Calculated properties

Calculations on Li2AlBSe4 (space group No. 82) with AM05 yield a volume of 20.9 Å³/atom. With r2SCAN, we obtain for Ca2MgZnGa4Al2 (space group No. 21) a volume of 20.0 Å³/atom. With rVV10, we obtain for 2H-TaS2 (space group P63/mmc) a volume of 19.8 Å³/atom. In experiments on it, the volume is 19.18 Å³/atom (diffraction). With vdW-DF3-opt1, we obtain for ReRh2 (space group No. 63) (under an applied pressure of 7.5 GPa) a volume of 13.6 Å³/atom. Calculations on Ti3Rh (space group Pm-3n) with PBEsol+SOC yield a volume of 15.2 Å³/atom. With LDA, we obtain for V6RhGa (space group Pm-3) a volume of 12.8 Å³/atom. With r2SCAN, we obtain for BaSrZn2In2 (space group No. 164) a volume of 29.1 Å³/atom. With optB88-vdW, we obtain for HfSi2GeO8 (space group No. 35) (under an applied pressure of 1.5 GPa) a volume of 9.5 Å³/atom. With PET-OMAD-S (machine-learned potential), we obtain for AlB3P2Sb2 (space group Cmm2) a volume of 16.7 Å³/atom. Calculations on ordered Zr0.75Ti0.25S2 (space group No. 166) (under an applied pressure of 2 GPa) with r²SCAN+rVV10 yield a volume of 21.4 Å³/atom. Calculations on TaV2N3 (space group No. 123) with MACE-MPA-0 (machine-learned potential) yield a volume of 11.1 Å³/atom. With r2SCAN, we obtain for BeInAlS4 (space group I-4) a volume of 21.0 Å³/atom. Calculations on PtRh4Ti5 (space group P4/mmm) with PBEsol yield a volume of 14.7 Å³/atom. With BEEF-vdW, we obtain for Ag2CuSiSSe3 (space group No. 8) a volume of 23.8 Å³/atom. Calculations on Ni2PdO4 (space group No. 65) with r2SCAN yield a volume of 10.5 Å³/atom. Calculations on SiW (space group No. 129) with optB88-vdW yield a volume of 14.4 Å³/atom. With LDA, we obtain for Ag2GaBS4 (space group No. 82) a volume of 17.8 Å³/atom. With PBEsol, we obtain for HfTi3CN3 (space group No. 221) a volume of 10.0 Å³/atom. With GFN1-xTB (tight binding), we obtain for Ge3C (space group R-3m) a volume of 18.6 Å³/atom. With MS-PBEl, we obtain for Mg4S2SeTe (space group Amm2) a volume of 26.7 Å³/atom. With PBEsol+D3(BJ), we obtain for CdBeZn2S4 (space group No. 156) a volume of 18.7 Å³/atom. With r2SCAN, we obtain for Cu3TaS2Te2 (space group No. 35) a volume of 23.6 Å³/atom. Calculations on ordered MgSe0.5Te0.5 (space group No. 160) with PBEsol+D3(BJ) yield a volume of 28.6 Å³/atom. With r²SCAN+SOC, we obtain for LaCu3 (space group No. 166) a volume of 18.6 Å³/atom. Calculations on Y2RhNi (space group No. 123) with MS-PBEl yield a volume of 19.8 Å³/atom. With HSE06, we obtain for Hf3Cu2 (space group No. 139) (under an applied pressure of 4 GPa) a volume of 17.6 Å³/atom. Calculations on SiGeTe2I2 (space group No. 2) with PET-MAD-S 1.6+D3(BJ) (machine-learned potential) yield a volume of 36.1 Å³/atom. Calculations on L12 MnNi3 (biaxially strained by -1.6% in the (001) plane) with PBEsol yield a volume of 10.6 Å³/atom. Experimentally, unstrained MnNi3 (Pm-3m) has a volume of 11.60 Å³/atom (diffraction). With HSE06, we obtain for Ta3GaC (space group No. 63) a volume of 14.6 Å³/atom. With MACE-MPA-0 (machine-learned potential), we obtain for CsNaPdH2 (space group I4mm) (-0.75% biaxial strain in the (001) plane) a volume of 22.5 Å³/atom. Calculations on ZnGeO3 (space group No. 38) ([010] axis strained uniaxially by +1.6%) with rigid-ion Morse (force field) yield a volume of 14.1 Å³/atom. Calculations on PtS (space group No. 131) ([100] axis strained uniaxially by -0.5%) with HSE06 yield a volume of 18.6 Å³/atom. Experimentally, unstrained PtS (P42/mmc) has a volume of 18.36 Å³/atom (diffraction).